Calculated properties

RuxTi1−xO2 (x = 0.5) (P4_2/mnm, #136), disordered solid solution
functional: r2SCAN
cell volume per atom: 11 Å³ per atom

C5A3 (Al6Ca5O14)
functional: r2SCAN
cell volume per atom: 13 Å³ per atom
measured: volume = 12.70 Å³/atom (diffraction)

Nb3LiO8 (P2_1/c, #14)
functional: r2SCAN
cell volume per atom: 11 Å³ per atom
measured: volume = 11.40 Å³/atom (diffraction)

GexMg1−xSe (x = 0.625) (Pnma, #62), disordered solid solution
functional: r2SCAN+rVV10
remark: The semilocal gap was 0.12 eV narrower at other k-points than at the end members' valleys, so the gap is too wide by about that
cell volume per atom: 22 Å³ per atom